DFT results

ZrNiCuIn (No. 216)
functional: r2SCAN
average Zr Bader charge: 1.48 e
average Ni Bader charge: -0.86 e
average Cu Bader charge: -0.57 e
average In Bader charge: -0.04 e

La2Pd2Au (No. 65)
functional: r2SCAN
principal EFG component Vzz at the La site: 6.62 ×10²¹ V/m²
EFG asymmetry (La): 0.23
unsigned quadrupole coupling constant (QCC) of La: 33.0 MHz
highest La NQR frequency: 7.03 MHz
principal EFG component Vzz at the Pd site: -15.1 ×10²¹ V/m²
EFG asymmetry (Pd): 0.94

ilmenite-type TlSbO3 (R-3)
functional: HSE06
calculated E_gap: 3.26 eV

KSnO(PO4) (No. 33)
functional: r2SCAN
non-SOC r2SCAN band gap: 4.07 eV

TiPt3Al (No. 15)
functional: r2SCAN
average Ti Bader charge: 1.62 e
average Pt Bader charge: -1.22 e
average Al Bader charge: 2.03 e

Mo5Rh4Pd (No. 123)
functional: r2SCAN
volume: 14.6 Å³/atom

AgAu5Al (P4/mmm)
functional: r2SCAN
elastic stiffness constant C11: 153 GPa
elastic stiffness constant C12: 112 GPa
elastic stiffness constant C13: 120 GPa
elastic stiffness constant C33: 151 GPa
elastic stiffness constant C44: 39.0 GPa
elastic stiffness constant C66: 14.6 GPa

Na2MgHf2S6 (No. 12)
functional: r2SCAN
b-axis electron effective mass: 0.40 m₀
me* (14° from [101]): 0.80 m₀
me* (8° from [10−1]): 2.6 m₀

PrMo2SbO9 (C2/c)
functional: r²SCAN shifted to the HSE06 gap
refractive index in the long-wavelength limit: 2.00
ε∞: 4.00
index of refraction at 589 nm: 2.06
long-wavelength birefringence: 0.028
refractive-index anisotropy at 589 nm: 0.032
V-number: 24

PdIrO4 (I41md)
functional: r2SCAN
Pd-projected spin moment magnitude from a calculation with spin-orbit coupling: 0.06 μ_B
Ir-projected spin moment magnitude from a calculation with spin-orbit coupling: 0.20 μ_B
total ms (with SOC): 0.00 μB per formula unit

Ba3Cu2O4Cl2 (No. 51)
functional: r2SCAN
volume: 19.0 Å³/atom
experimental value: volume 18.88 Å³/atom (diffraction)

V3AuC2 (No. 194)
functional: r2SCAN
interband ε2 at 0.5 eV: 63
interband ε2 at 0.75 eV: 37
interband ε2 at 1 eV: 42
interband ε2 at 1.25 eV: 53
interband ε2 at 1.5 eV: 40
interband ε2 at 2 eV: 22